formula, space group, system, method, result, observed
ZnCd4S4Se, Cm, -, PET-MAD-S 1.6 (machine-learned potential), bulk modulus B 60 GPa, -
Pt3PdBi8, R-3, -, PBE, average volume per atom 26 Å3/atom, -
SiGe5N8, I-4, "Ga atom occupying a Ge lattice site (site 2 of 2), 10% Ga doping", r2SCAN+rVV10, net spin magnetization integrated over the cell 1 Bohr magnetons; largest atomic spin magnetic moment 0.078 Bohr magnetons, -
copper, -, -, PBE+D3(BJ), average volume per atom 11 Å3/atom, volume = 11.60 Å³/atom (diffraction)
WMoN2, Pmc2_1, "neutral N vacancy (next to 2 Mo and 4 W), vs. pure elements, 32 atoms/cell", SevenNet-0 (machine-learned potential), defect formation enthalpy ΔH_f 1.7 eV, -
indium monoantimonide, -, "(110) film, thickness ≈ 9 Å", PBE, length of lattice vector a 4.692 Å; unit-cell edge length b 6.636 Å; average nearest-neighbor distance 2.852 Å; thickness between the outermost atoms 7.615 Å, -
TaNbW2Mo2, Amm2, "(010) surface, 6.8 Å film", PBE, D(E) averaged from about 0.2 eV below to about 0.2 eV above E_F 0.897 states/eV per atom, -
α-PbO2-type tin(IV) oxide(1 0 0), Pbcn, 7.1 Å thick, PBEsol, calculated smallest valence-to-conduction band gap at the same k-point 1.457 eV, "SnO2 (Pbcn): band gap = 3.79 eV (film, (100) face, optical transmittance)"